open-framework silicon (Si24) by PBEsol → a 3.824 Å, b-axis length 10.70 Å, lattice constant c 12.66 Å [measured: a = 3.815, b = 10.684, c = 12.628 Å (single crystal, 100 K, single-crystal X-ray diffraction, on the paper's own axes)]
BaCu2In (R-3m), Cd substituting for In, 1 in 8 by r²SCAN → DOS within ~0.4 eV of EF 0.512 states/eV per atom
hexagonal ZrPd2Sb (P63/mmc), As_Sb, 1 in 8 by HSE06 → energy of substitution 0.31 eV
cubic K3WS4 (I-43m), (001) slab, 19.0 Å film by HSE06 (remark: doubtful) → DOS within ~0.2 eV of EF 0.598 states/eV per atom